Simulation summary

Q: What does HSE06 give for As5Ga2In3 (#5)?
A: The calculated min. direct gap is 0.682 eV.

Task: estimate the r2SCAN+rVV10 result for GaLiPtZr (#216).
Answer: calculated min. direct gap 2.017 eV

Task: estimate the HISS result for Cd5OS4 (#119).
Answer: calculated min. direct gap 2.207 eV

Q: What does HSE06+D3 give for a 2D sheet of Re2STe3 (#2) (1 layer)?
A: The calculated min. direct gap is 1.755 eV.

Q: What does r²SCAN give for the (10-10) surface of ZrGe2O6 (P-31m) (12.7 Å film)?
A: The calculated min. direct gap is 3.464 eV.

Task: estimate the HISS result for the (0 0 1) facet of potassium tetraiodoaurate (#14) (13.5 Å film).
Answer: calculated min. direct gap 1.629 eV

Task: estimate the GW (G0W0 from r2SCAN) result for a 2D sheet of scandium(III) sulfide (#164) (1 layer).
Answer: calculated min. direct gap 4.520 eV
In the lab, bulk Sc2S3 (Fddd) shows a band gap of 2.8 eV.

Task: estimate the r2SCAN+rVV10 result for the (0 1 0) facet of zirconium germanate (#14) (7.0 Å film).
Answer: calculated min. direct gap 3.343 eV

Task: estimate the r²SCAN result for the (10-10) surface of RbKNaSb (P-3m1) (9.7 Å film).
Answer: calculated min. direct gap 0.302 eV

Task: estimate the HSE06@PBE result for the (100) surface of Zn2Sn2GeO8 (C2/m) (10.4 Å film).
Answer: calculated min. direct gap 3.801 eV

Task: estimate the PBEsol result for the (0 1 0) facet of BiClO2Sr (#11) (6.3 Å film).
Answer: calculated min. direct gap 3.233 eV
Measurements on bulk BiClO2Sr (Cmcm) find a band gap of 3.5 eV (powder).

Task: estimate the HSE06 result for the (1 0 0) facet of CdC4N2H4Cl2 (#12) (5.8 Å film).
Answer: calculated min. direct gap 3.780 eV

Task: estimate the HSE06 result for the (11-20) facet of FrLuS2 (#194) (4.0 Å film).
Answer: calculated min. direct gap 3.767 eV

Task: estimate the BLYP result for the (1 0 0) facet of Pb2SeTe (#141) (9.4 Å film).
Answer: calculated min. direct gap 0.620 eV
Measurements on bulk PbSe0.5Te0.5 (alloy, Fm-3m) find a band gap of 0.3 eV (300 K, optical gap).

Task: estimate the vdW-DF3-opt1 result for the (1 0 0) facet of LaMgNO (#29) (14.2 Å film).
Answer: calculated min. direct gap 1.487 eV

Q: What does HSE12 give for the (1 1 0) facet of BaHfN4W (#11) (7.9 Å film)?
A: The calculated min. direct gap is 3.248 eV.

Task: estimate the HSE12s result for the (0 1 0) facet of BiInSe3 (#62) (4.1 Å film).
Answer: calculated min. direct gap 2.468 eV

Task: estimate the PBEsol result for the (1 1 0) facet of CdS2Zn (#31) (10.2 Å film).
Answer: calculated min. direct gap 1.771 eV

Q: What does PBEsol give for BaNb2O8Zr (#164)?
A: The calculated min. direct gap is 4.109 eV.

Q: What does HSE06 give for potassium borohydride (#137)?
A: The calculated min. direct gap is 7.431 eV.

Task: estimate the HSE06 result for the (100) surface of Mg2AgGaSe4 (I-42m) (14.9 Å film).
Answer: calculated min. direct gap 1.959 eV

Task: estimate the HSE06 result for the (1 1 0) facet of CaO2Sr (#123) (22.3 Å film) (remark: doubtful: two programs disagree under PBEsol).
Answer: calculated min. direct gap 3.674 eV

Task: estimate the r2SCAN+rVV10 result for a 2D sheet of S3SbSc (#11) (2 layers).
Answer: calculated min. direct gap 1.277 eV

Task: estimate the HSE03 result for the (0 1 0) facet of CaCuLaTe3 (#11) (6.4 Å film).
Answer: calculated min. direct gap 0.933 eV